crystal & symmetry & functional & calculated band gap [eV] & experiment \\
\hline
Ag2CdSiSe2S2 & C2, monoclinic & G0W0 with spin-orbit coupling & 1.8 & - \\
spinel MgIn2S4 & - & G0W0 with spin-orbit coupling & 3.1 & - \\
Sc3O2Se2 & R-3m, rhombohedral & r2SCAN & 0.0 & - \\
Ba6Cu4Sc3InO10S4 & Amm2, orthorhombic & HSE06 & 3.0 & Ba3Sc1.5In0.5O5Cu2S2 (alloy, I4/mmm): band gap 2.8 eV (diffuse reflectance) \\